Computed values

| compound | symmetry | case | functional | volume per atom [Å³/atom] | experiment |
|---|---|---|---|---|---|
| ScIrAl2 | Cmcm | - | r2SCAN | 17.2 | - |
| VTi<sub>3</sub>LaN<sub>5</sub> | Pmmn | - | PBEsol | 10.6 | - |
| SnTaS2 | R-3m | - | PBEsol | 20.6 | SnTaS2 (P63/mmc): volume = 20.49 Å³/atom (diffraction) |
| hafnium nitride (HfN) | P6<sub>3</sub>/mmc | spin-unpolarized | r2SCAN | 11.6 | HfN (Fm-3m): volume = 11.53 Å³/atom (diffraction) |
| WLuO<sub>4</sub>Cl | P4/nmm | - | r2SCAN | 19.6 | - |
| ScLa<sub>5</sub> | Cmcm | - | LDA | 30.4 | - |
| Ag3AsO4 | P-43n | - | HSE06 | 14.8 | volume = 14.31 Å³/atom (diffraction) |
| AgYBaTe<sub>3</sub> | Cmcm | - | r2SCAN+rVV10 | 32.0 | volume = 31.42 Å³/atom (diffraction) |
| SnCs<sub>2</sub>Te<sub>4</sub> | P-1 | - | r2SCAN+rVV10 | 44.4 | - |
| Sc2BiSb | R-3m | - | r2SCAN+rVV10 | 25.9 | - |
| lead(II) oxide (PbO) | P4/nmm | - | r2SCAN | 21.2 | volume = 19.64 Å³/atom (2 K, diffraction) |
| Ga<sub>2</sub>Ni<sub>3</sub>La<sub>5</sub>Si<sub>3</sub>BrF | R3m | - | r2SCAN+rVV10 | 21.9 | - |
| OII-hafnium oxide | - | - | r2SCAN | 9.9 | HfO2 (P21/c): volume = 11.53 Å³/atom (diffraction) |
| CuTi32N28 | R32 | - | r2SCAN | 10.1 | - |
| SnCr<sub>2</sub>F<sub>8</sub> | P2/c | - | r2SCAN | 14.2 | - |
| ThPtSi | F-43m | no spin | r2SCAN | 23.7 | - |